At the Tersoff (force field) level, Ge5Si9 (space group R3m) (-3% biaxial strain in the (0001) plane) shows a volume of 20.0 Å³ per atom.
According to PET-OMat-S (machine-learned potential), orthorhombic MnGeS$_2$ (space group Pmmm) has a shear modulus (Hill average) of 40.00 GPa, a Young's modulus (Hill average) of 99.33 GPa, a highest zone-centre vibration of the computed cell of 244.4 cm⁻¹, a Poisson's ratio (Hill average) of 0.241, a longitudinal speed of sound in a polycrystal of 5.232 km/s and a transverse speed of sound in a polycrystal of 3.054 km/s.
According to BLYP, rhombohedral Al$_6$InN$_7$ (space group R$\bar{3}$m) (at a pressure of 6 GPa) has a mean electron effective mass of 0.73 electron masses.
According to revPBE, a sheet of tungsten disulphide has an electron affinity of 3.76 eV.
At the PBEsol level, tetragonal KCdSb (space group P4/nmm) (under biaxial strain of +2% in the (001) plane) shows a lowest optical phonon at the zone centre (negative if imaginary) of 40.07 cm⁻¹.
According to PET-MAD-S 1.6 (machine-learned potential), B1 lithium fluoride has a formation energy of -3.19 eV per atom. As measured, LiF (Fm-3m) has a formation enthalpy of -3.197 eV/atom (298 K, NIST-JANAF thermochemical tables).
According to revTPSS, tetragonal Cu$_3$Pd$_3$Sb$_2$ (space group I$\bar{4}$m2) (remark: doubtful: it includes the strain energy of another functional's geometry) has a formation energy of -0.26 eV per atom.
According to PBE, orthorhombic ScPb$_2$NbO$_6$ (space group Pmm2) (remark: doubtful) has a hole mass (harmonic mean over directions) of 0.574 m_e.
At the HSE06@PBE level, orthorhombic Cd$_3$TeS$_2$ (space group Cmc2$_1$) shows a computed smallest direct gap of 1.766 eV.
According to HSE06, trigonal In$_4$Se$_3$S (space group P3m1) has a computed band gap of 1.30 eV.
According to PBE, trigonal PbCdSe$_2$ (space group P3m1) has an elastic constant C44 of -13.19 GPa.
At the r2SCAN level, rhombohedral Pd$_4$Se$_3$S$_5$ (space group R3) (+1.6% (0001) biaxial strain, out-of-plane dimension fixed) shows a density of states within about 0.4 eV of the Fermi level of 0.573 states/eV per atom, an energy relative to the unstrained cell of 5.837 meV/atom and a mean in-plane stress, positive in tension of 3.120 GPa.